DFT results

r2SCAN+D3 run on Br5 Nb1 in P-1, No. 2 finished: enthalpy of formation = -1.00 eV/atom; vs lab value: Br5 Nb1 (monoclinic): formation enthalpy = -556 kJ/mol, or -0.96 eV/atom (298 K)
r2SCAN run on Heusler Co2TiSn in Fm-3m finished: mean atomic volume = 13.9 Å³/atom; vs lab value: volume = 13.91 Å³/atom (diffraction)
r2SCANh run on Fe4 O5 in Cmcm, No. 63 finished: enthalpy of formation = -1.65 eV/atom
PBE0 run on Pb2MnO4 in P-421c finished: calculated minimum direct band gap = 3.33 eV
r2SCAN run on B6 Eu1 in Pm-3m, No. 221 finished: local spin moment on Eu = 6.68 μB
PBEsol run on NaMnF3 in Pnma finished: local spin moment on Mn = 4.09 μB
optB86b-vdW run on B3 Ca4 La1 O10 in Cm, No. 8 finished: unit-cell parameter a = 8.134 angstrom, unit-cell parameter b = 16.058 angstrom, c lattice constant = 3.619 angstrom, lattice parameter β = 101.33 degrees; vs lab value: a = 8.168, b = 16.081, c = 3.63 Å (X-ray diffraction, on the paper's own axes)
vdW-DF3-opt2 run on δ-MoN in P63mc finished: effective isotropic shear modulus μ = 220 GPa, orientation-averaged Young's modulus = 546 GPa, ν (polycrystalline) = 0.241, single-crystal elastic constant C11 = 559 GPa, single-crystal elastic constant C12 = 200 GPa, single-crystal elastic constant C13 = 233 GPa; vs lab value: shear modulus = 190 GPa (ultrasonic sound velocities)
OFR2 run on Nb5 Si3 in I4/mcm, No. 140 finished: unit-cell parameter a = 6.565 angstrom, c lattice constant = 11.848 angstrom; vs lab value: a = 10.02, c = 5.069 Å (β, W5Si3 type (D8m))
rVV10 run on 1:2 ordered perovskite Ba3MgTa2O9 finished: enthalpy of formation = -3.25 eV/atom
LAK run on A-La2O3 finished: enthalpy of formation = -3.69 eV/atom; vs lab value: formation enthalpy = -1793.7 kJ/mol (A-type hexagonal)
r2SCAN+D3 run on O8 Te3 Zn2 in C2/c, No. 15 finished: enthalpy of formation = -1.30 eV/atom; vs lab value: formation enthalpy = -1722 kJ/mol (powder, 298.15 K, acid-solution calorimetry in 5 N HCl)